## hexagonal Sn3Ca2O8 (P6_3mc, No. 186)
r2SCAN meta-GGA results
volume: 14.2 Å³/atom

## rhombohedral PtZnO3 (R3c, No. 161)
r2SCAN meta-GGA results
volume: 10.6 Å³/atom

## orthorhombic AlSiCN (Pmn2_1, No. 31)
optB86b-vdW results
volume: 10.5 Å³/atom

## Ba2Ag2Te3 (C2/m)
r2SCAN+rVV10 results
volume: 33.0 Å³/atom

## hexagonal BaTiO3 (P63/mmc)
r2SCANh results
volume: 13.1 Å³/atom
observed: volume = 13.21 Å³/atom (296 K, diffraction)

## tetragonal TaSiAs (P4/nmm, No. 129)
DFT (PBEsol) results
volume: 15.8 Å³/atom
observed: volume = 16.03 Å³/atom (diffraction)

## monoclinic NbZrTe4 (C2/m, No. 12)
r2SCAN meta-GGA results
volume: 30.2 Å³/atom

## tetragonal InCd3Na4 (P-4m2, No. 115)
r2SCAN meta-GGA results
volume: 23.9 Å³/atom

## tetragonal Cd2GeO4 (P4_322, No. 95)
HSE06 hybrid DFT results
volume: 12.5 Å³/atom
observed: Cd2GeO4 (Pnma): volume = 13.54 Å³/atom (diffraction)

## cubic CrWV2 (F-43m, No. 216)
r2SCAN meta-GGA results
volume: 13.4 Å³/atom

## Pt2SeS (P-4m2)
r2SCAN meta-GGA results
volume: 20.1 Å³/atom

## monoclinic GaPt2Ca2 (C2/c, No. 15)
r2SCAN meta-GGA results
volume: 21.1 Å³/atom

## rosenhahnite (Ca3Si3O10H2)
r2SCAN meta-GGA results
volume: 11.6 Å³/atom
observed: volume = 11.67 Å³/atom (diffraction)

## monoclinic HfY5N4 (C2/m, No. 12)
r2SCAN meta-GGA results
volume: 17.3 Å³/atom

## monoclinic TaMgLaCaO6 (P2_1, No. 4)
HSE06 hybrid DFT results
volume: 12.3 Å³/atom

## Ca3Al3NbSi2O14 (P321)
HSE06 hybrid DFT results
volume: 11.9 Å³/atom

## RbNb6Se8 (P-3)
r2SCAN+rVV10 results
volume: 20.8 Å³/atom

## tetragonal ordered ZnTe0.25Se0.75 (I-42m, No. 121)
r2SCAN+rVV10 results
volume: 23.8 Å³/atom

## monoclinic Ag7Pt5 (Pm, No. 6)
vdW-DF3-opt2 results
volume: 16.2 Å³/atom

## calcium-intercalated graphite (CaC6)
r2SCAN meta-GGA results
volume: 10.3 Å³/atom

## orthorhombic BeGeN2 (Pna2_1, No. 33)
r2SCAN+U results
volume: 9.2 Å³/atom

## tetragonal Ru2YSi2 (I4/mmm, No. 139)
r2SCAN meta-GGA results
volume: 16.6 Å³/atom

## orthorhombic AlPd2 (Pnma, No. 62)
r2SCAN meta-GGA results
volume: 14.3 Å³/atom

## BaMg3Zn2 (P6/mmm)
r2SCAN meta-GGA results
volume: 25.0 Å³/atom

## cubic ZnLa3Cl3 (Pm-3m, No. 221)
r2SCAN+rVV10 results
volume: 29.7 Å³/atom

## orthorhombic LaP3O9 (C222_1, No. 20)
HSE06 hybrid DFT results
volume: 14.1 Å³/atom
observed: volume = 13.90 Å³/atom (diffraction)

## CsCl-type CaHg (Pm-3m)
r2SCAN meta-GGA results
volume: 26.5 Å³/atom

## CuBe2GaTe4 (I-42m)
r2SCANh results
volume: 24.8 Å³/atom

## monoclinic Ni3Cu2Se8 (C2/m, No. 12)
r2SCAN meta-GGA results
volume: 18.5 Å³/atom

## cubic Mg2Ge3O8 (P4_332, No. 212), no spin
r2SCAN meta-GGA results
volume: 10.8 Å³/atom

## Hf2Mo2C3 (C2/m)
r2SCAN meta-GGA results
volume: 12.7 Å³/atom

## Sr2IrCu (R3m)
optB86b-vdW results
volume: 30.2 Å³/atom